PBE0@PBE predicts that Cd4SeTe2S (space group Pm, #6) has a calculated energy gap of 1.5 eV.

DFT (r2SCAN) predicts that the (110) surface of YMnAu4 (space group P4/mmm, #123) (5.0 Å thin film) has a calculated energy gap of 0.0 eV.

hybrid DFT (HSE06) gives NbV3O10 (space group P1, #1) a calculated energy gap of 3.1 eV.

r2SCAN+SOC gives the (100) surface of TaV4Ga3 (space group Immm, #71) (8.5 Å thin film) a calculated energy gap of 0.0 eV.

Experiment gives bulk GeP (C2/m) a band gap of 0.9 eV. HSE12 gives a 2D sheet of germanium phosphide (space group R3m, #160) (4 layers thick) a calculated energy gap of 0.9 eV.

DFT (PBEsol) predicts that the (311) surface of BaSr (space group Fd-3m) (11.5 Å film) has a calculated energy gap of 0.0 eV.

hybrid DFT (HSE06) gives the (10-10) surface of Pd2AuAgSn4 (space group P-3m1) (10.8 Å film) a calculated energy gap of 0.0 eV.

hybrid DFT (HSE06) predicts that a film, in (101) orientation, of Pd2AgCu3 (film thickness ~8 Å, {310}-oriented with respect to the parent cubic axes, Li in place of the outermost Cu) has a calculated energy gap of 0.0 eV.